Computed values

AgAu (#129); LAK; volume per atom: 19.3 Å^3/atom
AgBiSF2 (Cmcm); WC; computed bandgap: 2.16 eV
InGeGaTe3 (#156); SevenNet-0 (machine-learned potential); formation energy per atom: -0.21 eV/atom
chalcopyrite CdGeP2 (I-42d); HISS; computed smallest direct gap: 2.091 eV [experiment: band gap 1.8 eV]
lithium fluoride (LiF); HSE06; computed bandgap: 11.48 eV [experiment: band gap 13.6 eV (direct, at zone centre)]
MgZn5Te6 (#156); r2SCAN; me*: 0.13 mₑ
GeSn3 (#122); HSE06; formation energy per atom: 0.03 eV/atom
Ga3AlSbP3 (Pm); PBEsol; computed bandgap: 0.28 eV
ZnCu5 (P4/mmm); PBEsol; calculated density: 9.105 g cm⁻³; average distance from each atom to its closest neighbor: 2.521 Å; lattice parameter a: 2.567 Å; lattice constant c: 10.61 Å; mean bond length between the Zn site and its 12 nearest neighbours: 2.572 Å
Mg3Sc4Zr (#123); r2SCAN+rVV10+SOC; D(E) averaged from about 0.2 eV below to about 0.2 eV above EF: 0.985 states/eV per atom
CuZn2BS4 (#82); HSEsol; volume per atom: 16.4 Å^3/atom
In2GaPSb2 (P3m1), on the lattice of In2GaAsSb2; PBE0-1/3+SOC (remark: doubtful: a control may not isolate what it is meant to, or may not be quite as described); computed smallest direct gap: 0.544 eV